Calculated properties

At the PBE+D3(BJ) level, a Pb-for-Ga substitution (site 1 of 4) in Ga4TeSe2S (space group P3m1, No. 156) (1 out of 16) shows a length of lattice vector a of 3.856 angstrom, a c-axis length of 15.99 angstrom, a mean dopant–neighbour distance over the 4 closest atoms of 2.759 angstrom and a volume change per atom of 2.564 %. According to DFT (PBEsol), a Se-for-I substitution in ordered RbBr0.5I0.5 (space group P4/mmm, No. 123) (1 out of 8) has a length of lattice vector a of 4.996 angstrom, a c-axis length of 7.069 angstrom, a mean dopant–neighbour distance over the 6 closest atoms of 3.460 angstrom and a volume change per atom of -1.147 %. At the r2SCAN meta-GGA level, a Cd-for-Ga substitution in Li2AuGa (space group F-43m, No. 216) (1 out of 8) shows a length of lattice vector a of 6.199 angstrom, a mean dopant–neighbour distance over the 8 closest atoms of 2.786 angstrom and a volume change per atom of 1.802 %. At the rVV10 level, a Sb-for-Te substitution (site 6 of 6) in ordered MoSe0.5Te1.5 (space group P3m1, No. 156) (1 out of 18) shows a length of lattice vector a of 3.533 angstrom, a c-axis length of 27.78 angstrom, a mean dopant–neighbour distance over the 3 closest atoms of 2.801 angstrom and a volume change per atom of -0.613 %. According to DFT (PBE), Br substituting for S in La2Sb2TeS (space group P4/nmm) (1 in 4) has a length of lattice vector a of 4.330 angstrom, a c-axis length of 18.88 angstrom, a mean dopant–neighbour distance over the 5 closest atoms of 3.125 angstrom and a volume change per atom of 1.353 %. According to r2SCAN meta-GGA, In substituting for Sn in SnGe (space group F-43m) (12.5% In) has a length of lattice vector a of 6.125 angstrom, a mean dopant–neighbour distance over the 4 closest atoms of 2.623 angstrom and a volume change per atom of -0.091 %. According to DFT (PBEsol), Co2ZrSi2 (space group I4/mmm, No. 139) has a length of lattice vector a of 3.703 angstrom and a c-axis length of 9.585 angstrom. At the DFT (PBEsol) level, R-Nb2O5 (space group C2/m) shows a length of lattice vector a of 12.87 angstrom, a b of 3.818 angstrom, a c-axis length of 3.949 angstrom, a volumetric mass density of 4.548 g/cm³, a mean nearest-neighbour (NN) spacing of 1.861 angstrom and an angle between the a and c axes of the conventional cell of 90.65 deg. Experiment gives Nb2O5 (monoclinic) a density of 4.6 g/cm³. At the DFT (PBE) level, zinc-blende GaSb shows a length of lattice vector a of 6.215 angstrom, a volumetric mass density of 5.298 g/cm³, a mean nearest-neighbour (NN) spacing of 2.691 angstrom and a shortest nearest-neighbor distance of 2.691 angstrom. As measured, GaSb (F-43m) has a = 6.09 Å (single crystal, 300 K) and a density of 5.6137 g/cm³ (single crystal, 298 K). At the DFT (PBE) level, Zn substituting for Al (site 4 of 4) in GaAl4Sb5 (space group R3m) (1 in 16) shows a length of lattice vector a of 4.397 angstrom, a c-axis length of 53.99 angstrom, a mean dopant–neighbour distance over the 4 closest atoms of 2.660 angstrom and a volume change per atom of -0.274 %. At the DFT (PBE) level, B substituting for Ge in β-Ge3N4 (space group P63/m) (1 in 12) shows a length of lattice vector a of 8.033 angstrom, a c-axis length of 3.064 angstrom, a mean dopant–neighbour distance over the 4 closest atoms of 1.623 angstrom and a volume change per atom of -3.760 %. According to DFT (PBE), cubic CsPbF3 (space group Pm-3m) has a length of lattice vector a of 4.896 angstrom, a volumetric mass density of 5.617 g/cm³, a mean nearest-neighbour (NN) spacing of 2.651 angstrom and a mean interatomic distance between lead and its 6 nearest neighbouring atoms of 2.448 angstrom. Experimentally, it has a = 4.803 Å (298 K, neutron powder diffraction) and a density of 6 g/cm³. At the DFT (PBE) level, CuPt-ordered AlGaAs2 (space group R3m) shows a length of lattice vector a of 4.060 angstrom and a c-axis length of 19.88 angstrom. At the DFT (PBEsol) level, anti-CdI2-type Ag2F shows a length of lattice vector a of 2.945 angstrom and a c-axis length of 5.745 angstrom. Experimentally, Ag2F (P-3m1) has a = 2.99, c = 5.71 Å (CdI2 type (C6)). According to r2SCAN meta-GGA, a C-for-N substitution (6-fold site) in LaTaN2O (space group Fmmm, No. 69) (6.25% C-doped) has a length of lattice vector a of 7.926 angstrom, a b of 8.021 angstrom, a c-axis length of 8.318 angstrom, a mean dopant–neighbour distance over the 2 closest atoms of 2.114 angstrom and a volume change per atom of 0.549 %. At the DFT (PBEsol) level, a Se-for-As substitution in cubic SiAs2 (1 out of 16) shows a length of lattice vector a of 6.042 angstrom, a mean dopant–neighbour distance over the 4 closest atoms of 2.575 angstrom and a volume change per atom of 0.531 %. According to DFT (PBE), a substitutional Co atom in fcc Au (1 out of 27) has a length of lattice vector a of 4.140 angstrom, a mean dopant–neighbour distance over the 12 closest atoms of 2.880 angstrom and a volume change per atom of -1.096 %. According to DFT (PBE), KLaTi2O6 (space group Amm2, No. 38) has a length of lattice vector a of 7.860 angstrom, a b of 5.586 angstrom, a c-axis length of 5.606 angstrom, a volumetric mass density of 4.989 g/cm³, a mean nearest-neighbour (NN) spacing of 2.066 angstrom and a mean interatomic distance between potassium and its 12 nearest neighbouring atoms of 2.873 angstrom. At the PBE+D3(BJ) level, SnGeBi4Te8 (space group Cm, No. 8) shows a length of lattice vector a of 27.63 angstrom, a b of 4.355 angstrom, a c-axis length of 7.553 angstrom, a volumetric mass density of 7.517 g/cm³, a mean nearest-neighbour (NN) spacing of 3.028 angstrom and an angle between the a and c axes of the conventional cell of 95.29 deg. According to PBE+D3(BJ), a Cl-for-S substitution (site 3 of 3) in MoReS3Te (space group P3m1, No. 156) (8.33% Cl-doped) has a length of lattice vector a of 3.206 angstrom, a c-axis length of 12.63 angstrom, a mean dopant–neighbour distance over the 3 closest atoms of 2.537 angstrom and a volume change per atom of 1.350 %. At the r2SCAN meta-GGA level, Sb substituting for Te (next to 1 Cd and 3 Hg) in CdHg2Te3 (space group P3m1) (1 in 12) shows a length of lattice vector a of 4.629 angstrom, a c-axis length of 11.40 angstrom, a mean dopant–neighbour distance over the 4 closest atoms of 2.745 angstrom and a volume change per atom of -0.664 %. At the PBE+D3(BJ) level, W2Mo2S7Se (space group Cm, No. 8) shows a length of lattice vector a of 25.01 angstrom, a b of 3.168 angstrom and a c-axis length of 5.484 angstrom. According to DFT (PBEsol), a Ge-for-In substitution in In2GaAlO6 (space group P-6m2, No. 187) (1 out of 8) has a length of lattice vector a of 3.276 angstrom, a c-axis length of 11.99 angstrom, a mean dopant–neighbour distance over the 6 closest atoms of 1.970 angstrom and a volume change per atom of -0.813 %. According to rVV10, Ga substituting for Sn (site 1 of 2) in Sn2WMoS8 (space group Pmm2) (1 in 4) has a length of lattice vector a of 3.409 angstrom, a b of 11.94 angstrom, a c-axis length of 6.375 angstrom, a mean dopant–neighbour distance over the 6 closest atoms of 2.623 angstrom and a volume change per atom of -0.486 %. According to DFT (PBE), a Hf-for-W substitution (3-fold site) in Ti3W3Al2C4 (space group P-3m1, No. 164) (16.7% Hf-doped) has a length of lattice vector a of 3.076 angstrom, a c-axis length of 18.76 angstrom, a mean dopant–neighbour distance over the 3 closest atoms of 2.223 angstrom and a volume change per atom of 1.553 %. At the DFT (PBE) level, ordered Zr0.5Ti0.5N (space group P4/mmm, No. 123) shows a length of lattice vector a of 3.148 angstrom and a c-axis length of 4.447 angstrom. At the DFT (PBEsol) level, PtPdSi (space group P-62m) shows a length of lattice vector a of 6.415 angstrom, a c-axis length of 3.583 angstrom, a volumetric mass density of 12.86 g/cm³, a mean nearest-neighbour (NN) spacing of 2.438 angstrom and a mean interatomic distance between silicon and its 9 nearest neighbouring atoms of 2.545 angstrom. At the DFT (PBE) level, an In-for-Pb substitution (site 2 of 4) in Pb3S2Se (space group Cmmm, No. 65) (16.7% In-doped) shows a length of lattice vector a of 6.060 angstrom, a b of 18.19 angstrom, a c-axis length of 5.997 angstrom, a mean dopant–neighbour distance over the 6 closest atoms of 2.998 angstrom and a volume change per atom of -2.029 %. At the DFT (PBE) level, TiMo4 (space group I4/m, No. 87) shows a length of lattice vector a of 7.067 angstrom, a c-axis length of 3.152 angstrom, a volumetric mass density of 9.107 g/cm³, a mean nearest-neighbour (NN) spacing of 2.727 angstrom and a shortest nearest-neighbor distance of 2.720 angstrom. According to DFT (PBEsol), NiCuAl3 (space group P3m1) has a length of lattice vector a of 4.062 angstrom, a c-axis length of 4.885 angstrom, a volumetric mass density of 4.833 g/cm³, a mean nearest-neighbour (NN) spacing of 2.425 angstrom and a shortest nearest-neighbor distance of 2.406 angstrom. At the DFT-LDA level, TiNbC2 (space group P4/mmm, No. 123) shows a length of lattice vector a of 3.084 angstrom, a c-axis length of 4.344 angstrom, a volumetric mass density of 6.621 g/cm³, a mean nearest-neighbour (NN) spacing of 2.172 angstrom and a mean interatomic distance between carbon and its 6 nearest neighbouring atoms of 2.178 angstrom. At the r2SCAN meta-GGA level, Sn substituting for In in InAlN2 (space group R-3m) (25% Sn) shows a length of lattice vector a of 3.090 angstrom, a c-axis length of 15.46 angstrom, a mean dopant–neighbour distance over the 6 closest atoms of 2.334 angstrom and a volume change per atom of 2.068 %.